## TlNiY in Pmma, #51
DFT (r2SCAN) results
volume per atom: 20.6 Å3/atom

## AlMgLuCaLi2N4 in Pc, #7
DFT (r2SCAN) results
volume per atom: 11.3 Å3/atom

## thiogallate-type cadmium thioaluminate
DFT (r2SCAN) results
volume per atom: 22.7 Å3/atom
measured: volume 22.82 Å³/atom (diffraction)

## Pb2TeI2 in R-3m, #166
rev-vdW-DF2 results
volume per atom: 39.4 Å3/atom

## TcWTi8La8Sb6O48 in P312, #149
DFT (r2SCAN) results
volume per atom: 13.6 Å3/atom

## AlSc3O6 in R-3, #148
DFT (r2SCAN) results
volume per atom: 11.0 Å3/atom

## Pd3Ni3Ta2 in P21/m, #11
DFT (r2SCAN) results
volume per atom: 13.7 Å3/atom

## Ca(N3)2 (calcium azide) in Fddd, #70
DFT (r2SCAN) results
volume per atom: 13.2 Å3/atom

## Ta2IrO6 in P42/mnm, #136
DFT (r2SCAN) results
volume per atom: 11.5 Å3/atom

## Mn2SbTe in I-42d, #122
DFT (r2SCAN) results
volume per atom: 31.0 Å3/atom

## V4TiMnO14 in P-3, #147
r²SCAN+U results
volume per atom: 15.9 Å3/atom

## Ru7Sm4Ge6 in Im-3m, #229
DFT (r2SCAN) results
volume per atom: 17.5 Å3/atom

## Lu2(CN2)3 (lutetium carbodiimide) in C2/m, #12
DFT (r2SCAN) results
volume per atom: 15.3 Å3/atom
measured: Lu2(CN2)3 (R32): volume 15.16 Å³/atom (293 K, diffraction)

## ordered Mg0.5Cd0.5S in R-3m, #166
r²SCAN+rVV10 results
volume per atom: 18.8 Å3/atom

## Ag2Mg3Te4 in P-43m
r²SCAN+rVV10 results
volume per atom: 30.6 Å3/atom

## Mo3SiB2 in I-4m2, #119
DFT (r2SCAN) results
volume per atom: 11.5 Å3/atom

## ScPbO2 in R-3m, #166
DFT (r2SCAN) results
volume per atom: 15.7 Å3/atom

## Ba3Ge4 in P-4m2, #115
r²SCAN+rVV10 results
volume per atom: 30.6 Å3/atom
measured: Ba3Ge4 (Cmmm): volume 31.12 Å³/atom (diffraction)

## Nb4TaS4 in I4/m, #87
DFT (r2SCAN) results
volume per atom: 17.3 Å3/atom

## Al16NbLa47 in I4/mmm, #139, non-spin-polarized
DFT (r2SCAN) results
volume per atom: 30.6 Å3/atom

## Ga3Zr in Pm-3m, #221
revTPSS results
volume per atom: 16.8 Å3/atom
measured: Ga3Zr (I4/mmm): volume 17.21 Å³/atom (diffraction)

## ordered Li3Ba0.5Ca1.5PN4 in P21/c, #14
DFT (r2SCAN) results
volume per atom: 12.7 Å3/atom

## MnSbS2Br in C2/m, #12
r²SCAN+rVV10 results
volume per atom: 22.8 Å3/atom
measured: volume 23.38 Å³/atom (diffraction)

## Bi4AgLi3Se8 in R-3m, #166
r²SCAN+rVV10 results
volume per atom: 24.2 Å3/atom

## Al19Cu6Se32 in Cm, #8
DFT (r2SCAN) results
volume per atom: 23.6 Å3/atom

## MgMoN2 in P63/mmc
r²SCAN+rVV10 results
volume per atom: 9.6 Å3/atom
measured: volume 9.68 Å³/atom (298 K, diffraction)

## SnSr4TeSe in I212121, #24
r²SCAN+rVV10 results
volume per atom: 34.3 Å3/atom

## Nb31HfGe15B in Cm, #8
DFT (r2SCAN) results
volume per atom: 17.0 Å3/atom

## CsCl-type cobalt monosilicide in Pm-3m, #221
DFT (r2SCAN) results
volume per atom: 10.6 Å3/atom

## MoZnN2 in P63mc, #186
r²SCANh results
volume per atom: 10.4 Å3/atom

## PdB in Cmcm, #63
DFT (r2SCAN) results
volume per atom: 10.4 Å3/atom

## Nowotny–Juza lithium zinc arsenide
DFT (r2SCAN) results
volume per atom: 17.2 Å3/atom